Computed values

| formula | space group | case | method | remark | result | measured |
|---|---|---|---|---|---|---|
| Ba2MgRhO6 | Fm-3m, no. 225 | - | rSCAN | not the ground state | density of states within about 0.2 eV of the Fermi level 0.162 states/eV per atom; spin polarisation near the Fermi level -72.61 %; largest spin moment on one atom 1.396 μB | - |
| Cu6SbSn | P-6m2, no. 187 | - | PBEsol | - | lowest optical phonon at the zone centre (negative if imaginary) 84.98 cm⁻¹ | - |
| HfZrV6Ge4 | Amm2, no. 38 | - | HSE06 | - | density of states within about 0.4 eV of the Fermi level 0.327 states/eV per atom | - |
| Co6HfGe4 | P-6m2, no. 187 | - | PBEsol | - | density of states within about 0.4 eV of the Fermi level 0.782 states/eV per atom; shear modulus (Hill average) 86.49 GPa; Young's modulus (Hill average) 228.0 GPa; elastic constant C11 310.8 GPa; elastic constant C12 150.5 GPa; elastic constant C13 164.3 GPa | - |
| C7H9N | Fdd2 | - | rVV10 | - | volume 8.9 Å³/atom | volume = 9.48 Å³/atom (120 K, diffraction) |
| SnH2F2 | C2/c, no. 15 | - | DD-RSH-CAM | - | calculated smallest direct gap 8.755 eV | - |
| Ag2MnWO6 | R3, no. 146 | - | PBE0-1/3 | - | onset of strong absorption (10 per μm) 4.184 eV; reflectance at 589 nm 16.48 %; refractive index at 589 nm 2.367; extinction coefficient at 589 nm 0.000; refractive index at 193 nm 2.322; extinction coefficient at 193 nm 1.589 | - |
| NiSn8 | P-62m, no. 189 | - | r2SCAN | - | density 7.280 g/cm³; mean distance to the nearest neighbour 2.882 Å; lattice constant a 8.154 Å; lattice constant c 3.994 Å; mean distance from the Ni site to its 9 nearest neighbours 2.772 Å | - |
| MgReS4 | Cmmm, no. 65 | - | PBEsol | - | energy of formation -0.38 eV/atom | - |
| Ce2FeGe4 | Amm2, no. 38 | [100] axis strained uniaxially by +1% | PBEsol | - | volume 19.5 Å³/atom | - |
| Ti3Au3Zn3Al2Ga | P-1, no. 2 | - | HSE06 | - | volume 15.7 Å³/atom | - |
| Ag2SnPbTe4 | Fmm2 | - | PET-OMat-S (machine-learned potential) | - | energy of formation -0.18 eV/atom | - |
| Ti5Ni4Al | P4/mmm, no. 123 | - | BLYP | doubtful: it includes the strain energy of another functional's geometry | energy of formation -0.36 eV/atom | - |
| VMnCo4Ga2 | R3m, no. 160 | R3m ordered phase, 25% dissimilar pairs | r2SCAN | - | volume 11.8 Å³/atom | - |
| Ba2MgB2O6 | R-3m, no. 166 | - | HSE06 | - | calculated smallest direct gap 6.637 eV | - |
| Hf2S | P6_3/mmc, no. 194 | shear strain of +2.25% between the [0001] and [11-20] directions | WC | - | calculated band gap 0.00 eV | - |